Within PBEsol+DMFT, Rh₂Al₃ (space group P3̄m1) is found to have a max. long-lived d moment (PM state) of 0.043 μB, a largest instantaneous d-shell moment m_inst of 1.095 μB and a QP mass enhancement of 1.043.
Within DFT-PBEsol, MnH₂ (space group Fm3̄m) is found to have a N(E) within ~0.4 eV of EF of 0.392 states/eV per atom, a DOS spin polarization near EF of -26.91 %, a modulus of rigidity (Hill average) of 55.88 GPa, a VRH-averaged elastic modulus E of 147.9 GPa, a highest spin moment of any atom of 2.465 μB and a ν_VRH of 0.324.
LiHg₂AlSe₄ (space group I4̄) was studied in DFT-HSE06, where its bulk modulus K equals 44 GPa.
Within DFT-r2SCAN, NbPd₆Cu (space group Amm2) is found to have an enthalpy of formation of -0.3 eV atom⁻¹.
ZnTi₄In₅ (space group P4/mmm) was studied in MACE-MPA-0 (machine-learned potential), where its enthalpy of formation equals -0.1 eV atom⁻¹.
Within DFT-PBEsol, orthorhombic KCNS (+2% uniaxial strain along [100]) is found to have an atomic volume of 21 A^3/atom. In the lab, unstrained KCNS (Pbcm) shows a volume of 20.93 Å³/atom (diffraction).
Sc₂FeRuCo₄C₂ (space group I4/mmm) was studied in DFT-PBEsol, where its calculated band gap equals 0.0 eV.
Co₅Pd (space group P3̄m1) was studied in DFT-HSE06, where its N(E) within ~0.2 eV of EF equals 0.438 states/eV per atom, its DOS spin polarization near EF equals -49.77 % and its highest spin moment of any atom equals 2.157 μB.
Within DFT-PBEsol, Cu₃AsS₃Se (space group Aem2) is found to have a calculated band gap of 0.0 eV.
CoRh₂Pd₂ (space group I4/mmm) was studied in MACE-MPA-0 (machine-learned potential) (remark: without LO-TO splitting), where its ω_max(Γ) equals 211 cm⁻¹.
Ba₂TiRuO₆ (space group P4/mmm) was studied in optPBE-vdW, where its atomic volume equals 13 A^3/atom.
Within DFT-r2SCAN, MgZn3S2Se2 (space group R3m) is found to have an atomic volume of 22 A^3/atom.
ScAl₃S₄F₄ (space group P3m1) was studied in r²SCAN+D3(BJ), where its atomic volume equals 20 A^3/atom.
Within PBEsol+D3(BJ), CsCl₃ (space group R3̄m) is found to have a calculated lowest direct bandgap of 2.830 eV.
Within DFT-HSE06, Cd₈SeS₃Te₄ (space group Pm) (at 3 GPa) is found to have a unit cell dimension a of 7.510 Å, a b-axis lattice constant of 4.336 Å, a c of 14.44 Å, a crystallographic density Dx of 5.682 g/cc, an average nearest-neighbor distance ⟨dNN⟩ of 2.614 Å and a distance from sulfur to the closest atom in its first coordination shell of 2.502 Å.
SrHfSe3 (space group Amm2) (on the lattice of BaHfSe3) was studied in SCAN0, where its calculated band gap equals 1.8 eV.